half-Heusler TiNiGe, under an applied pressure of 3 GPa | PBEsol | volume 14.3 Å³/atom
A15 V₃Ir [No. 223] | LDA | volume 12.9 Å³/atom [lab value: volume = 13.70 Å³/atom (diffraction)]
rocksalt CaS | revPBE | hole mass (harmonic mean over directions) 0.530 m_e
hexagonal AlRu [No. 194], constrained to the AlCu lattice | MACE-MPA-0 (machine-learned potential) | elastic constant C44 63.26 GPa | Poisson's ratio (Hill average) 0.341 | longitudinal speed of sound in a polycrystal 6.550 km/s | transverse speed of sound in a polycrystal 3.216 km/s | elastic Debye temperature 451.4 K [lab value: unstrained AlRu (Pm-3m): Poisson's ratio = 0.28 (polycrystal, experimental column of Table 8)]
rhombohedral In₃GaN₄ [No. 166] | r2SCAN | electron effective mass 0.10 m_e
rhombohedral TaSiC₂ [No. 166] | r2SCAN | resistivity times mean free path, ρλ (in the basal plane) 11.72 10⁻¹⁶ Ω m² | resistivity times mean free path, ρλ (along c) 9.066 10⁻¹⁶ Ω m²
rhombohedral Cu₂InAlO₄ [No. 166] | PBEsol | formation energy -1.57 eV/atom
Hf2TiC3 [P-3m1] | PBEsol (remark: without LO-TO splitting) | highest zone-center phonon 681 cm-1
Al | PBE | volume 16.4 Å³/atom [lab value: volume = 16.60 Å³/atom (diffraction)]
zinc-blende GaP [F-43m] | PET-OMAD-S (machine-learned potential) | Poisson's ratio (Hill average) 0.259 | longitudinal speed of sound in a polycrystal 5.771 km/s | transverse speed of sound in a polycrystal 3.291 km/s | elastic Debye temperature 400.4 K [lab value: Poisson's ratio = 0.305 (298 K), longitudinal speed of sound = 6.33 km/s, transverse speed of sound = 3.75 km/s, Debye temperature = 446 K (sphalerite)]
trigonal ScCuS₂ [No. 156] | BLYP | volume 19.5 Å³/atom [lab value: volume = 18.40 Å³/atom (diffraction)]
Sn2Si [I41/amd] | PBEsol | elastic constant C33 103.5 GPa | elastic constant C44 34.23 GPa | highest zone-centre vibration of the computed cell 237.7 cm⁻¹ | energy of mixing from Sn and Si in the I41/amd structure 98.36 meV/atom | Poisson's ratio (Hill average) 0.269 | longitudinal speed of sound in a polycrystal 4.216 km/s
trigonal AuAg₂Cd [No. 164] | PBEsol | elastic Debye temperature 197.0 K
cubic Cr₃Sn [No. 223] | PET-OMAD-S (machine-learned potential) (remark: without LO-TO splitting) | highest zone-center phonon 308 cm-1
orthorhombic TaMo₂ [No. 69] | PET-OMAD-S (machine-learned potential) | bulk modulus 233 GPa
TaTiC [P3m1] | AM05+SOC | density of states within about 0.2 eV of the Fermi level 0.955 states/eV per atom | mean Fermi velocity 2.685 10⁵ m/s
orthorhombic SiGeO₄ [No. 65] | LDA | hole mass (harmonic mean over directions) 1.265 m_e
rhombohedral KNbO₃, -0.75% biaxial strain parallel to (0001) | HSE06@PBE | calculated band gap 3.95 eV
tetragonal SnSi₃ [No. 115], -0.75% biaxial strain parallel to (001) | r2SCAN | volume 23.2 Å³/atom
hexagonal PbHg₂ [No. 191] | PBEsol | density of states within about 0.2 eV of the Fermi level 0.344 states/eV per atom | mean Fermi velocity 10.95 10⁵ m/s | shear modulus (Hill average) 6.23 GPa | Young's modulus (Hill average) 17.99 GPa | elastic constant C11 67.43 GPa | elastic constant C12 61.34 GPa
CaCu5-type LaCu5 [P6/mmm] | PBEsol | resistivity at 300 K 22.5 μΩ cm
beta-HGaO2 [Pmn21] | PBEsol | electron effective mass 0.29 m_e
tetragonal LiBePS₄ [No. 82] | PBEsol | bulk modulus 38 GPa
Ba-I, under an applied pressure of 1.5 GPa | PBEsol | lattice constant a 4.667 Å | density 4.486 g/cm³ | mean distance to the nearest neighbour 4.042 Å | shortest distance from Ba to its first shell of neighbours 4.042 Å | longest distance from Ba to its first shell of neighbours 4.042 Å | change in volume -12.62 % [lab value: Ba (Im-3m) at ambient pressure: a = 5.025 Å (293 K); Ba (bcc, Im-3m) at ambient pressure: density = 3594 kg/m³]